First-principles data

At the GLLB-SC level, ordered Sc0.5Al0.5N (P-4m2) (-0.75% biaxial strain in the (100) plane) shows an electron effective mass m* of 0.68 m_0.
According to PET-OMAD-S (machine-learned potential), 2H-elemental silicon (+2.4% uniaxial strain along [11-20]) has a V/N of 20 Å^3/atom. As measured, unstrained Si (Fd-3m) has a volume of 20.02 Å³/atom (298 K, diffraction).
At the vdW-DF level, AlCuTi2 (P4/mmm) shows a formation energy of -0.2 eV atom⁻¹.
According to LDA, zinc-blende aluminium antimonide has a theoretical energy band gap of 1.1 eV. As measured, it has a band gap of 1.6 eV.
According to non-SCC DFTB (tight binding), stishovite (silicon dioxide) has a ΔE (vs. P3121 phase) of 164.2 meV/atom.
According to PBEsol, γ-titanium monoaluminide (P4/mmm) (at 2 GPa) has a cell parameter a of 2.783 angstrom, a unit-cell parameter c of 4.009 angstrom, a theoretical density of 4.003 g/cm^3, an avg. NN distance rNN of 2.783 angstrom, a smallest first-neighbour distance of aluminum of 2.783 angstrom and a d_max from Al to its first coordination shell of 2.809 angstrom. Experimentally, TiAl (tetragonal P4/mmm) has a = 2.826, c = 4.074 Å (phase in multiphase Dy-doped Ti-Al alloy, XRD Rietveld refinement). Experimentally, TiAl (γ, P4/mmm) at ambient pressure has a density of 3.7 g/cm³.
At the PET-OMAD-S (machine-learned potential) level, rock-salt hafnium monocarbide (Fm-3m) (-1% biaxial strain in the (001) plane) shows a V/N of 12 Å^3/atom.
At the PBEsol level, BeMgSe2 (P3m1) shows a K0 of 58 GPa.
At the PET-OMAD-S (machine-learned potential) level, hcp rhenium (P6_3/mmc) (-2.4% biaxial strain in the (0001) plane) shows an E_strained − E_unstrained of 28.91 meV/atom and a mean in-plane stress (negative in compression) of -15.58 GPa.
According to revPBE, GaAuSc (P6_3mc) has a V/N of 19 Å^3/atom.
According to PBEsol, VTiSiGe (Cmm2) (remark: without LO-TO splitting) has a highest optical phonon frequency at Γ of 388 1/cm.
At the r2SCAN level, YMgGe (P63/mmc) shows a theoretical density of 4.772 g/cm^3, an avg. NN distance rNN of 2.840 angstrom, a cell parameter a of 4.616 angstrom, a unit-cell parameter c of 7.010 angstrom and an average distance from the Mg site to its 3 nearest neighbors of 2.665 angstrom.
According to PET-OMAD-S (machine-learned potential), ordered BaAl0.5Ga0.5SiH (Cm) has a K0 of 49 GPa.
At the PBE level, B2 AgMg (Pm-3m) shows a V/N of 18 Å^3/atom. In experiments on it, the volume is 18.16 Å³/atom (diffraction).
At the LDA level, AlB2-type niobium diboride (+1% uniaxial strain along [0001], other dimensions held) shows an electronic density of states near the Fermi level (within about 0.2 eV) of 0.341 states/eV per atom and an avg. Fermi velocity vF of 8.221 10⁵ m/s.
According to PBEsol, ordered Hg0.5Mg0.5S (R3m) has a Debye temperature from elastic wave velocities of 211.4 K.